DFT results

When CaLaAu2 [Fm-3m] is calculated with HSE06, the computed band gap is 0.0 eV.

We ran HSE06 on Y4Hf3ZrPb4 [C2/m] and found that its computed band gap is 0.0 eV.

We ran PBEsol+SOC on Rb2V2Br3Cl3 [Pm] (remark: not the ground state) and found that its computed band gap is 0.3 eV.

We ran HSE06+D3(BJ) on Hg3SbAs2P3 [P31m] and found that its computed band gap is 0.0 eV.

When beta-TeO3 (-1.5% equibiaxial strain in (11-20)) is calculated with HSE06, the computed band gap is 3.1 eV. When unstrained TeO3 (R-3c) is measured, the optical gap is 3.1 eV (at an unstated temperature, by diffuse reflectance).

When FrCs3Br4Cl4 [Amm2] is calculated with B3PW91, the computed band gap is 3.8 eV.

When Fr2PdH6 [Fm-3m] (under 4 GPa pressure) is calculated with RS-DDH, the computed band gap is 5.3 eV.

When Y3HfZn4 [P4/mmm] (keeping the Sc3HfZn4 lattice) is calculated with r2SCAN, the computed band gap is 0.0 eV.